magnesium orthogermanate (P-3m1, #164), neutral Vac_Mg center (site 2 of 2), 28-atom cell, μ_i = μ_i(pure element)
functional: PBE
formation energy: 9.89 eV

Al3As2Sb (Imm2), neutral Sb vacancy, 30-atom cell, from the pure elements
functional: LDA
formation energy: 3.28 eV

Si6CSn2Ge3 (Cm, #8)
functional: SevenNet-0 (machine-learned potential)
volume: 20.9 Å³/atom

NaScZn4N4 (P2/m), neutral Zn vacancy (4-fold site), 30-atom cell
functional: RPBE
remark: doubtful: the moment doesn't fit the electron count, so bands are partly filled on this k-mesh
net spin moment of the cell: 0.823 μB
largest spin moment on one atom: 0.386 μB

SnTiSr2O6 (100) surface (I4/m, #87), slab thickness = 5.7 Å
functional: PBE
mean distance to the nearest neighbour: 2.022 Å
distance between the film's outermost nuclei: 4.800 Å
shortest distance between two atoms: 1.758 Å

AlGa2P3 (C222, #21), Cd_Ga center (site 1 of 3), substituted fraction x = 1/8
functional: PBE
lattice constant a: 5.511 Å
lattice constant b: 16.75 Å
lattice constant c: 5.516 Å
mean distance from the doped site to its 4 nearest neighbours: 2.533 Å
change in volume per atom: 1.750 %

cubic argentous oxide (111) surface (Pn-3m, #224), slab thickness = 10.9 Å
functional: RPBE
remark: doubtful: it includes the strain energy of another functional's geometry
surface energy: 0.26 J/m2

Co3Mn (P4/mmm, #123)
functional: PBEsol
net magnetic moment: 2.03 μB/atom
expt.: Co0.75Mn0.25 (alloy, Fm-3m): saturation moment per atom 0.5 μB (magnetisation)

GaScMgO4 (R3m, #160)
functional: PBEsol
bulk modulus: 166 GPa

ZnHgMgTe3 (P3m1, #156)
functional: PBE
volume: 34.0 Å³/atom

ordered Hg0.5Zn0.5S (11-20) surface (R3m, #160), slab thickness = 5.9 Å
functional: PBEsol
surface energy: 0.35 J/m2

AlRu2Nb (P4/mmm, #123), neutral Ru_Nb center, 32-atom cell, μ_i = μ_i(pure element)
functional: PET-OMat-S (machine-learned potential)
formation energy: 1.27 eV

cristobalite-type boron orthophosphate (I-4, #82), neutral P_i center, 30-atom cell, μ_i = μ_i(pure element)
functional: LDA
remark: doubtful: it includes the strain energy of another functional's geometry
formation energy: 4.83 eV

ordered Sn0.5Ge0.5Te (Cm, #8)
functional: HSE03
computed band gap: 0.37 eV

NbSi2C3 (P3m1, #156), neutral Vac_Si center (site 2 of 2), 24-atom cell, μ_i = μ_i(pure element)
functional: PBE
formation energy: 4.82 eV

VScSi4 (F222, #22)
functional: vdW-DF-C09
computed band gap: 0.00 eV

stannic chloride (P2/c, #13)
functional: PBE+D3(BJ)
remark: doubtful
mean distance to the nearest neighbour: 2.414 Å

GaGeTe (R-3m), sheet, 2 layers
functional: HSE06
ionization energy: 4.96 eV

Si2CGe (R3m, #160), Sb_Ge center, substituted fraction x = 1/7
functional: PBE
lattice constant a: 3.408 Å
lattice constant c: 18.37 Å
mean distance from the doped site to its 4 nearest neighbours: 2.572 Å
change in volume per atom: 0.844 %

Cu3Ni2 (R-3m, #166)
functional: LDA
remark: doubtful
largest spin moment on one atom: 0.000 μB

InTaS2Se2 (Pm), sheet, 1 layer
functional: PBE+D3(BJ)
computed smallest direct gap: 0.300 eV

AlGa2N3 (I-4m2, #119), Mg_Al center, substituted fraction x = 1/5
functional: LDA
computed widest gap near the Fermi level: 2.563 eV
computed gap between filled and empty levels: 0.000 eV
expt.: AlGa2N3 (alloy, P63mc): band gap 4.09 eV (film, photoluminescence peak)

ordered Hf0.5Ti0.5O2 (010) surface (P2_1/m, #11), slab thickness = 7.7 Å
functional: PBEsol+U
computed smallest direct gap: 4.176 eV

rock-salt tin monophosphide
functional: r2SCAN
Poisson's ratio (Hill average): 0.289
longitudinal speed of sound in a polycrystal: 4.832 km/s
transverse speed of sound in a polycrystal: 2.631 km/s
elastic Debye temperature: 314.8 K

ordered Zn0.5Cd0.5O (110) surface (P4/mmm, #123), slab thickness = 9.0 Å
functional: r2SCAN
electron affinity: 4.38 eV

Ir3LaB2 (P6/mmm, #191), neutral Vac_B center, 36-atom cell, μ_i = μ_i(pure element)
functional: r2SCAN
formation energy: 0.83 eV

GeSi5N8 (I-4), neutral Si vacancy (site 1 of 2), 28-atom cell, from the pure elements
functional: r2SCAN+D3(BJ)-ATM
remark: doubtful: it includes the strain energy of another functional's geometry
formation energy: 10.63 eV

hexagonal lanthanum oxysulphide (11-20) surface, slab thickness = 10.2 Å
functional: r2SCAN
electron affinity: 1.48 eV

hcp Cd (P63/mmc), (0001) surface, 7.9 Å film
functional: LDA
remark: doubtful: the k-mesh, or the interpolation on it, may be too coarse
density of states within about 0.2 eV of the Fermi level: 0.315 states/eV per atom

MoSSe (P6_3mc, #186)
functional: PBEsol
remark: doubtful: it includes the strain energy of another functional's geometry
formation energy: -0.84 eV/atom

lithium tetraselenophosphate (I-42m, #121), Zn_Li center (site 2 of 2), substituted fraction x = 1/12
functional: PBE
computed widest gap near the Fermi level: 1.643 eV
computed gap between filled and empty levels: 0.000 eV

Au2Mn (001) surface (I4/mmm, #139), slab thickness = 17.4 Å
functional: optB86b-vdW
density of states within about 0.2 eV of the Fermi level: 0.440 states/eV per atom
spin polarisation near the Fermi level: -35.26 %
largest spin moment on one atom: 3.874 μB